* La3MnGaSe7 (P63), neutral Ga-on-La antisite, 24-atom cell: HSE06 (remark: not the ground state) theoretical widest gap in the density of states around EF 0.925 eV, theoretical electronic gap between occupied and empty levels 0.145 eV, net spin magnetic moment per cell 8 μ_B, max. atomic spin moment ms 4.295 μ_B
* GdTaO4 (P2/c), V substituting for Ta, 1 in 4: HSE06 (remark: doubtful: it includes the strain energy of another functional's geometry) substitution energy E_sub 2.38 eV
* 2H-TaS2, Sn replacing S (Sn_S), 25% Sn substitution: r2SCAN+D3(BJ) (remark: doubtful) c 12.37 Å, atomic volume change ΔΩ/Ω0 -0.952 %
* rock-salt NaH: r²SCAN formation energy -0.30 eV/atom [experimental value: formation enthalpy = -56.3 kJ/mol (at 298 K, from a table of selected values)]
* tetragonal BaCuCrAs2 (I-4m2, no. 119), (100) surface, 6.1-Å-thick slab: GGA-PBEsol mean distance to the closest neighbouring atom 2.544 Å, vertical distance between the film's topmost and bottommost nuclei 4.224 Å, shortest nearest-neighbor distance 2.307 Å
* rhombohedral K3Na3AsP2H3 (R3, no. 146): HSE06 theoretical band gap 1.68 eV
* orthorhombic Zr3GaO (Cmcm, no. 63), neutral Zr vacancy defect (Vac_Zr) (14-fold site), 30 atoms per supercell, pure elements as reference: BEEF-vdW (remark: doubtful: it includes the strain energy of another functional's geometry) energy of formation 2.30 eV
* MgMnO2 (C2/m): PBEsol+DMFT maximum PM-phase persistent d-shell moment 4.845 μ_B, largest instantaneous d-shell moment m_inst 4.861 μ_B
* α-GeSe, Te replacing Ge (Te_Ge), 1-in-16 replacement: HSE06 theoretical widest gap in the density of states around EF 1.038 eV, theoretical electronic gap between occupied and empty levels 1.038 eV [experimental value: undoped GeSe (Pnma): band gap = 1.0 eV (single crystal, optical absorption)]
* orthorhombic Ga5NAs4 (Imm2, no. 44): r2SCAN+SOC (remark: doubtful: it includes the strain energy of another functional's geometry) formation energy -0.35 eV/atom
* orthorhombic Rh5PtAl6 (Cmmm, no. 65): SG4 DOS near EF (about ±0.4 eV) 0.327 states/eV per atom
* trigonal RaCd2As2 (P-3m1, no. 164): r²SCAN electron band mass 0.05 m_0